DFT results

compound	space group	system	theory	remark	atomic volume [Å³/atom]	measured
orthorhombic Cd$_{2}$HgSeTe$_{2}$	Imm2, No. 44	-	DFT (LDA)	-	31.0	-
tetragonal ordered Ga$_{0.2}$Al$_{0.8}$P	I-4, No. 82	+1.6% biaxial strain in the (001) plane	DFT-r2SCAN	-	20.8	-
Al2PSb	R3m	-	SevenNet-l3i5 (machine-learned potential)	-	25.2	-
tetragonal CaPtMnSi$_{2}$	I-4m2, No. 119	-	DFT (LDA)	doubtful	15.8	-
tetragonal Sc$_{3}$HfZn$_{4}$	P4/mmm, No. 123	-	DFT-r2SCAN	-	18.2	-
cubic TiAgCu$_{4}$	F-43m, No. 216	-	EAM (force field)	-	13.9	-
Hf2ZrCN2	P3m1	+3% uniaxial strain along [11-20]	r²SCAN+SOC	-	12.3	-
tetragonal PtRh$_{3}$Cu$_{2}$Al$_{6}$	I4mm, No. 107	-	PET-OMAD-S (machine-learned potential)	-	13.2	-
monoclinic TiSi$_{3}$C$_{4}$	Cm, No. 8	-	DFT-r2SCAN	-	11.0	-
tetragonal Sr$_{2}$RhAuN	P4/mmm, No. 123	-	r²SCAN+SOC	-	21.9	-
Ca4YScS6	C2/m	-	DFT-r2SCAN	-	21.5	-
A15 V3Ge	Pm-3n	-	DFT-HSE06	-	13.1	volume = 13.55 Å³/atom (diffraction)
Cu3Au-type HfIr$_{3}$	-	-	PET-MAD-S 1.6 (machine-learned potential)	-	15.4	volume = 15.13 Å³/atom (diffraction)
trigonal Pd$_{2}$In$_{3}$	P-3m1, No. 164	-2.4% biaxial strain in the (0001) plane	PET-OMat-S (machine-learned potential)	-	20.3	-
rhombohedral ordered Hg$_{0.375}$Cd$_{0.625}$S	R3m, No. 160	-	vdW-DF-cx	-	25.6	-
tetragonal Mo$_{2}$Co	I4/mcm, No. 140	-	DFT-PBEsol	-	13.6	-